Computed values

At the r²SCAN level, the (110) face of LiAg₄F₅ (lithium silver fluoride) (I4) shows a surface energy γ of 0.53 J/m^2.

According to r²SCAN, Ir2Ga2Ge (Pbcn) has a calculated density of 12.82 g cm⁻³, a formation energy with respect to competing phases of 5 meV atom⁻¹, a cohesive energy of 5.22 eV per atom and a density of states at the Fermi level of 0.04 per eV per atom.

At the r²SCAN level, Co₂MnGe (cobalt manganese germanide) (Fm3̄m) shows a max. atomic moment of 3.17 Bohr magnetons, a saturation magnetic polarisation Js of 1.27 T, a magnitude of the spin polarization at the Fermi level of 80 % and an energy of the lowest non-ferromagnetic order relative to the ferromagnetic state of 150 meV per magnetic atom. Experimentally, Co2MnGe (Fm-3m) has an ordered moment of 3.25 μB (for Mn, XMCD) and a saturation magnetisation of 1.259 T (L21).

According to r²SCAN+U+rVV10, the (10-12) surface of Mn7Pt2I14 (P-3) has a surface energy γ of 0.20 J/m^2.